Calculated properties

Formula; Space group; Theory; Volume [Å³ per atom]; observed
GaP; -; r2SCAN meta-GGA; 20.2; volume = 20.24 Å³/atom (diffraction)
Pb3Bi; Pm-3m; r2SCAN meta-GGA; 31.5; -
POCl2F; Pnma; r²SCAN+rVV10; 21.3; -
cubic SrVO3; Pm-3m; r2SCAN meta-GGA; 11.3; volume = 11.35 Å³/atom (diffraction)